| compound | symmetry | system | theory | remark | result | measured |
|---|---|---|---|---|---|---|
| intermetallic NiAl₂ | P3̄m1 | - | LDA (VWN) | - | density of states within about 0.2 eV of the Fermi energy 0.384 states/eV per atom; average Fermi velocity 6.362 10⁵ m/s | - |
| indium manganese iron oxide In₂MnFeO₆ | P6̄m2 | +1.5% biaxial strain in the (0001) plane | PBEsol | - | density of states within about 0.2 eV of the Fermi energy 0.208 states/eV per atom; spin polarisation in the vicinity of the Fermi level 13.90 %; largest atomic spin magnetic moment 3.888 μ_B; ΔE vs. the undeformed cell 4.365 meV atom⁻¹; average in-plane stress (tensile positive) 4.053 GPa | - |
| intermetallic AuAg₄In₃ | P6̄m2 | - | PBE+SOC | doubtful | density of states within about 0.2 eV of the Fermi energy 0.346 states/eV per atom | - |
| tantalum molybdenum ruthenium silicide Ta₂MoRu₃Si₃ | Amm2 | - | rev-vdW-DF2 | doubtful: the average over energy may be far from the value at the Fermi level itself, and can even change the other way | density of states within about 0.2 eV of the Fermi energy 0.688 states/eV per atom | - |
| cadmium manganese telluride Cd₃Mn₂Te₅ | R3̄m | - | PBEsol | not the ground state | density of states within about 0.2 eV of the Fermi energy 0.415 states/eV per atom; spin polarisation in the vicinity of the Fermi level 9.60 %; largest atomic spin magnetic moment 4.078 μ_B | - |
| intermetallic MgSc₂Ga₂ | P4/mbm | +1% biaxial strain in the (001) plane | r2SCAN | - | density of states within about 0.2 eV of the Fermi energy 0.648 states/eV per atom | - |
| intermetallic Cr₂Tl | I4/mmm | -3% biaxial strain in the (001) plane | r2SCAN | - | density of states within about 0.2 eV of the Fermi energy 0.766 states/eV per atom; average Fermi velocity 3.525 10⁵ m/s; ΔE vs. the undeformed cell 15.53 meV atom⁻¹; average in-plane stress (tensile positive) -5.255 GPa | - |
| titanium chromium nitride Ti₄CrN₅ | R3̄m | at 3 GPa | WC | - | density of states within about 0.2 eV of the Fermi energy 0.432 states/eV per atom; spin polarisation in the vicinity of the Fermi level -2.29 %; largest atomic spin magnetic moment 2.066 μ_B | - |
| molybdenum silicide MoSi | Cmmm | - | PBE+SOC | - | density of states within about 0.2 eV of the Fermi energy 0.710 states/eV per atom | - |
| intermetallic NiPd | P6₃/mmc | - | r2SCAN | - | density of states within about 0.2 eV of the Fermi energy 1.458 states/eV per atom; average Fermi velocity 2.618 10⁵ m/s; spin polarisation in the vicinity of the Fermi level -80.48 %; largest atomic spin magnetic moment 0.989 μ_B | - |
| elemental selenium | Pm3̄m | - | LDA | - | density of states within about 0.2 eV of the Fermi energy 0.481 states/eV per atom; average Fermi velocity 16.39 10⁵ m/s | - |
| Ti₄CdP₄S | I4/mmm | at 4 GPa | PBE | - | density of states within about 0.2 eV of the Fermi energy 0.682 states/eV per atom | - |
| calcium nickel silicide CaNi₂Si₂ | I4/mmm | - | MS2 | - | density of states within about 0.2 eV of the Fermi energy 0.571 states/eV per atom | - |
| monostrontium ruthenate | I4/mcm | +2.4% uniaxial strain along [100] | r2SCAN | - | density of states within about 0.2 eV of the Fermi energy 0.257 states/eV per atom; spin polarisation in the vicinity of the Fermi level -86.54 %; largest atomic spin magnetic moment 1.430 μ_B; ΔE vs. the undeformed cell 4.155 meV atom⁻¹; uniaxial stress σ (positive in tension) 4.718 GPa | unstrained SrRuO3 (Pnma): ordered moment 1.4 μB (for Ru, neutron powder diffraction) |
| ε-dititanium nitride | P4₂/mnm | +1% biaxial strain in the (001) plane | SCAN | - | density of states within about 0.2 eV of the Fermi energy 0.469 states/eV per atom | - |
| Pt₂SSeTe₂ | Pm | -2% biaxial strain in the (001) plane | r2SCAN+rVV10 | - | density of states within about 0.2 eV of the Fermi energy 0.275 states/eV per atom; ΔE vs. the undeformed cell 6.119 meV atom⁻¹; average in-plane stress (tensile positive) -2.308 GPa | - |